With HSE06, we obtain for tetragonal HfCu$_{2}$MgTe$_{4}$ [I$\bar{4}$2m, no. 121] a calculated smallest direct gap of 1.895 eV.
Calculations on orthorhombic ordered W$_{0.5}$Mo$_{0.5}$Se$_{2}$ [Cmm2, no. 35] with r²SCAN yield a calculated smallest direct gap of 1.502 eV. Experiment gives W0.5Mo0.5Se2 (alloy, P63/mmc) a smallest direct gap of 1.56 eV (optical absorption at room temperature).
Calculations on orthorhombic silicon diselenide [C222$_{1}$, no. 20] with HISS yield a calculated smallest direct gap of 3.083 eV.
Calculations on Cu2HgSnS4 [I-42m] (at 2 GPa) with r²SCAN (remark: doubtful: the gap is so narrow that the bands may be crossed or inverted) yield a calculated smallest direct gap of 0.035 eV. In experiments on Cu2HgSnS4 (I-42m) at ambient pressure, the band gap is 0.83 eV (powder, UV/Vis/NIR diffuse reflectance).
With M08-SO, we obtain for tetragonal ordered Mg$_{0.5}$Cd$_{0.25}$Zn$_{0.25}$Te [I$\bar{4}$2m, no. 121] a calculated smallest direct gap of 3.609 eV.
Calculations on triclinic C$_{18}$H$_{16}$N$_{2}$O$_{4}$ [P$\bar{1}$, no. 2] with HSE06+D3 yield a calculated smallest direct gap of 3.651 eV.
Calculations on rhombohedral ordered Hf$_{0.75}$Ti$_{0.25}$O$_{2}$ [R$\bar{3}$m, no. 166] with AM05 yield a calculated smallest direct gap of 2.002 eV.
With LDA, we obtain for orthorhombic C$_{2}$F$_{3}$N [Cmc2$_{1}$, no. 36] (at 3 GPa) a calculated smallest direct gap of 6.815 eV.
Calculations on tetragonal In$_{2}$MgSiN$_{4}$ [I$\bar{4}$2m, no. 121] with mBJ yield a calculated smallest direct gap of 2.477 eV.
With PBEsol, we obtain for hexagonal CuSc$_{3}$SiS$_{7}$ [P6$_{3}$, no. 173] (+3.38% shear strain between [1-100] and [11-20]) a calculated smallest direct gap of 1.556 eV.
Calculations on tetragonal Pb$_{2}$Ca$_{2}$SbBiSe [I4mm, no. 107] with PBEsol yield a calculated smallest direct gap of 0.528 eV.
Calculations on orthorhombic Mg$_{2}$PN$_{3}$ [Cmc2$_{1}$, no. 36] (+1.5% uniaxial strain along [001], other dimensions held) with RS-DDH yield a calculated smallest direct gap of 6.451 eV and a median energy of the optical transitions of 11.36 eV.
Calculations on rhombohedral MgCaPH [R$\bar{3}$m, no. 166] (+2% biaxial strain in the (0001) plane, other dimensions held) with DD-PBE0 yield a calculated smallest direct gap of 3.201 eV.
With HSE06, we obtain for tetragonal Al$_{3}$B$_{2}$Sb$_{5}$ [I$\bar{4}$m2, no. 119] (-1.5% biaxial strain in the (001) plane) a calculated smallest direct gap of 0.783 eV, an energy relative to the unstrained cell of 4.105 meV/atom and a mean in-plane stress, positive in tension of -1.949 GPa.
With r2SCAN+D3(BJ), we obtain for tetragonal magnesium zirconate [P4mm, no. 99] a calculated smallest direct gap of 3.160 eV.
With HSE06, we obtain for brannerite-type zinc metavanadate [C2/m, no. 12] (-2% uniaxial strain along [001]) a calculated smallest direct gap of 3.609 eV and a hole mass (harmonic mean over directions) of 1.205 m_e. When unstrained ZnV2O6 (C2/m) is measured, the smallest direct gap is 2.6 eV (powder, diffuse reflectance).